First-principles data

r²SCAN run on Ga4Al2N3AsP2 (space group R3), biaxially strained by +0.8% in the (0001) plane finished: lattice parameter along the a axis = 6.121 Å, unit-cell edge length c = 17.54 Å, density = 4.480 g/cm3, average nearest-neighbor distance = 2.079 Å, minimum distance from Al to its nearest neighbors = 2.045 Å, longest Al–neighbour distance in the first coordination sphere = 2.062 Å
r²SCAN run on SrAg2S2 (space group P-3m1) finished: lattice parameter along the a axis = 4.284 Å, unit-cell edge length c = 7.020 Å, density = 5.470 g/cm3, average nearest-neighbor distance = 2.724 Å
r²SCAN+rVV10 run on C12H4I4O2S4 (space group P-1), biaxially strained by +1% in the (100) plane finished: lattice parameter along the a axis = 6.837 Å, b-axis lattice constant = 7.525 Å, unit-cell edge length c = 9.842 Å, density = 3.098 g/cm3, average nearest-neighbor distance = 1.426 Å, relative change in the (100) interplanar spacing = -0.661 %; vs measured: C12H4I4O2S4 (P-1): a = 7.1, b = 7.729, c = 9.751 Å (single crystal, 300 K, synchrotron single-crystal X-ray diffraction, on the paper's own axes)
HSE06+D3 run on C6H2B2Cl2O4 (space group P-1), P = 4 GPa finished: lattice parameter along the a axis = 4.115 Å, b-axis lattice constant = 6.470 Å, unit-cell edge length c = 7.087 Å, density = 2.193 g/cm3, average nearest-neighbor distance = 1.340 Å, minimum distance from C to its nearest neighbors = 1.073 Å; vs measured: C6H2B2Cl2O4 (P-1): a = 4.411, b = 6.761, c = 7.515 Å (100 K, diffraction, on the paper's own axes)
r²SCAN run on CaNiGe2 (space group Cmcm) finished: lattice parameter along the a axis = 4.212 Å, b-axis lattice constant = 17.06 Å, unit-cell edge length c = 4.054 Å, density = 5.563 g/cm3, average nearest-neighbor distance = 2.533 Å; vs measured: a = 4.221, b = 17.375, c = 4.051 Å (single crystal, single-crystal X-ray diffraction, on the paper's own axes)
r²SCAN run on MoMnGaC (space group P-3m1) finished: lattice parameter along the a axis = 2.973 Å, unit-cell edge length c = 12.81 Å, density = 7.879 g/cm3, average nearest-neighbor distance = 2.206 Å
HSE06+D3 run on C10H2F4O2S (space group P-1) finished: lattice parameter along the a axis = 5.705 Å, b-axis lattice constant = 8.251 Å, unit-cell edge length c = 10.96 Å, density = 1.894 g/cm3, average nearest-neighbor distance = 1.308 Å; vs measured: a = 5.802 Å (single crystal, 120 K, single-crystal X-ray diffraction, on the paper's own axes)
PBEsol run on LaGd2SnO (space group P4/mmm) (remark: not the ground state) finished: lattice parameter along the a axis = 4.789 Å, unit-cell edge length c = 4.979 Å, density = 8.553 g/cm3, average nearest-neighbor distance = 2.612 Å
r²SCAN run on Fe4Co2PtNi3 (space group Amm2), P = 6 GPa finished: lattice parameter along the a axis = 3.489 Å, b-axis lattice constant = 3.633 Å, unit-cell edge length c = 17.90 Å, density = 10.43 g/cm3, average nearest-neighbor distance = 2.474 Å, minimum distance from Ni to its nearest neighbors = 2.441 Å
r²SCAN run on Pt5PbP (space group P4/mmm), biaxially strained by -1.2% in the (110) plane finished: lattice parameter along the a axis = 3.969 Å, unit-cell edge length c = 7.202 Å, density = 17.77 g/cm3, average nearest-neighbor distance = 2.526 Å, minimum distance from P to its nearest neighbors = 2.425 Å, longest P–neighbour distance in the first coordination sphere = 2.425 Å
r²SCAN run on CuIn5 (space group P4/mmm) finished: lattice parameter along the a axis = 3.201 Å, unit-cell edge length c = 13.57 Å, density = 7.610 g/cm3, average nearest-neighbor distance = 3.009 Å
HSE06 run on Rb2Al2Se3S (space group P1), P = 2 GPa finished: lattice parameter along the a axis = 5.865 Å, b-axis lattice constant = 6.871 Å, unit-cell edge length c = 6.883 Å, density = 3.586 g/cm3, average nearest-neighbor distance = 2.595 Å, minimum distance from Al to its nearest neighbors = 2.238 Å